DFT results

crystal  space group  system  theory  theoretical band-gap energy [eV]  experimental value
CrB-type zirconium monosilicide(010) slab  -  4.9 Å slab  DFT (LDA)  0.0  bulk ZrSi (B27, Pnma): band gap = 0 eV (metallic, no gap)
SrSnSe$_{2}$(11$\bar{2}$0) slab  R$\bar{3}$m  8.8 Å slab  HSE06@PBE  2.1  -
Nb₂WCN₂  Amm2  (010)-oriented surface, 8.8 Å thick layer  DFT (r2SCAN)  0.0  -
theta-aluminium oxide(100) slab  -  5.8 Å slab  PBEsol+D3(BJ)  4.2  bulk Al2O3 (θ, C2/m): band gap = 7.4 eV
body-centered tetragonal indium metal(001) slab  -  9.1 Å slab  PW91  0.0  bulk In (I4/mmm): band gap = 0 eV (a metal, no gap)
Ga$_{6}$AlInP$_{8}$  Pm  -  RPBE  1.3  -
YGaPb  P-62m  (10-10) surface, 19.9 Å film  DFT (LDA)  0.0  -
β-lutetium disilicate(110) slab  -  5.3 Å slab  HSE06@PBE  5.3  bulk Lu2Si2O7 (C2/m): optical gap = 7.15 eV (10 K, exciton peak in synchrotron VUV luminescence excitation)
PdNi(10$\bar{1}$1) slab  R$\bar{3}$m  4.6 Å slab  DFT-PBE  0.0  -
Ta2NbSi9C12  P31m  -  DFT-PBE  0.0  -
Pt$_{2}$GeSi  -  (001) thin film, around 11 Å in thickness, indices relative to the ordered structure's axes, outermost Si exchanged for Sn  HSEsol  0.0  -
HfZr$_{5}$Au$_{2}$Ag(100) slab  Fmm2  4.6 Å slab  DFT (r2SCAN)  0.0  -
beta-mercuric sulfide(110) slab  F$\bar{4}$3m  12.5 Å slab  WC  0.6  HgS (F-43m): optical gap = 0.54 eV (film, absorption edge from transmission and reflection)
B$_{2}$Te$_{5}$(100) slab  I4/m  11.5 Å slab  hybrid DFT (HSE06)  1.2  -
body-centered tetragonal zinc(II) oxide(100) slab  -  11.2 Å slab  HSE06@PBE  2.7  bulk ZnO (P63mc): band gap = 3.35 eV (300 K)
W  Im-3m  (110) surface, 11.2 Å film  DFT (r2SCAN)  0.0  bulk W (Im-3m): band gap = 0 eV (a metal, no gap)